Computed values

## NbAs in I4₁md
DFT (r2SCAN) results
bulk elastic modulus: 171 GPa
expt.: bulk modulus 179.6 GPa (tetragonal, powder, 300 K, high-pressure XRD)

## ordered Mg₀.₄Zn₀.₆S₀.₈Se₀.₂ in R3m
DFT (PBEsol) results
bulk elastic modulus: 66 GPa

## MoCoGe in P6̄2m
MACE-MPA-0 (machine-learned potential) results
bulk elastic modulus: 217 GPa

## SnGe9 in Imm2
PBE+D3 results
bulk elastic modulus: 54 GPa

## Zr₄Al₂CN in P3̄m1
PET-OMat-S (machine-learned potential) results
bulk elastic modulus: 124 GPa

## ordered Sn₀.₁₂₅Si₀.₈₇₅ in I4̄2m
PET-MAD-S 1.6 (machine-learned potential) results
bulk elastic modulus: 79 GPa

## Hg2CuTi-type Ti₂CoSi
DFT (PBE) results
bulk elastic modulus: 155 GPa

## ordered Ba₀.₅Ca₀.₅CO₃ in R3̄m
DFT (PBEsol) results
bulk elastic modulus: 65 GPa
expt.: Ba0.5Ca0.5CO3 (barytocalcite, monoclinic, P21/m): bulk modulus 57 GPa (single crystal, 300 K, high-pressure single-crystal and powder XRD)

## ZnSe
vdW-DF-cx results
bulk elastic modulus: 68 GPa
expt.: bulk modulus 62.5 GPa

## rock-salt SnP in Fm-3m
DFT (PBEsol) results
bulk elastic modulus: 84 GPa

## BAlAsBi in P3m1
SevenNet-l3i5 (machine-learned potential) results
bulk elastic modulus: 51 GPa

## KSnP in P6₃mc, using the KSnAs cell parameters
DFT (PBEsol) results
bulk elastic modulus: 21 GPa

## Li₂MgSn in P6₃/mmc, using the Li₂MgPb cell parameters
DFT (PBEsol) results
bulk elastic modulus: 28 GPa

## ordered In₀.₅Ga₀.₅S₀.₅Se₀.₅ in P6̄m2
PBE+D3(BJ) results
bulk elastic modulus: 29 GPa

## InN in P63/mmc
DFT (r2SCAN) results
bulk elastic modulus: 173 GPa
expt.: InN (wurtzite, P63mc): bulk modulus 139 GPa (X-ray)

## CoIrTi₂CuAl₅ in Pm
SevenNet-0 (machine-learned potential) results
bulk elastic modulus: 144 GPa

## NaCl-type PrP
MACE-MPA-0 (machine-learned potential) results
bulk elastic modulus: 75 GPa
expt.: bulk modulus 74 GPa (powder, high-pressure synchrotron X-ray diffraction)

## Fe in Fm3̄m
PET-OMat-S (machine-learned potential) results
bulk elastic modulus: 107 GPa
expt.: Fe (bcc, Im-3m): bulk modulus 168.3 GPa

## InP in P6₃/mmc
GFN1-xTB (tight binding) results
bulk elastic modulus: 91 GPa
expt.: InP (F-43m): bulk modulus 71 GPa (from measured elastic constants)

## CsCl-type IrAl
DFT (PBE) results
bulk elastic modulus: 231 GPa

## zinc-blende GaN
DFT (PBEsol) results
bulk elastic modulus: 188 GPa
expt.: GaN (4-coordinated): bulk modulus 189 GPa

## Ti6GaPb in P-6m2
DFT (PBE) results
bulk elastic modulus: 113 GPa

## ordered Sc₀.₅In₀.₅N in P4/mmm
DFT (PBE) results
bulk elastic modulus: 177 GPa

## Fe₃CoPt₄Ni₄ in Pmm2
EAM (force field) results
bulk elastic modulus: 189 GPa

## Co₅Ag₂Cu in P3m1
MACE-MPA-0 (machine-learned potential) results
bulk elastic modulus: 141 GPa

## ordered In₀.₈Ga₀.₂Bi in I4̄m2
PET-OMAD-S (machine-learned potential) results
bulk elastic modulus: 36 GPa

## ordered In₀.₅GaAl₀.₅O₃ in Cm
SevenNet-l3i5 (machine-learned potential) results
bulk elastic modulus: 139 GPa

## S in Pm3̄m
PBE+D3(BJ) results
bulk elastic modulus: 93 GPa
expt.: S (orthorhombic, Fddd): bulk modulus 7.7 GPa

## TiTaNb₂Co₈ in R3m
MACE-MPA-0 (machine-learned potential) results
bulk elastic modulus: 221 GPa

## LiLaCdSb₂ in Pmmm
DFT (PBEsol) results
bulk elastic modulus: 53 GPa

## Ca₂AlTaO₆ in P4/mmm
MACE-MPA-0 (machine-learned potential) results
bulk elastic modulus: 180 GPa

## FeAlO₃ in R32
rigid-ion Morse (force field) results
remark: not the ground state
bulk elastic modulus: 253 GPa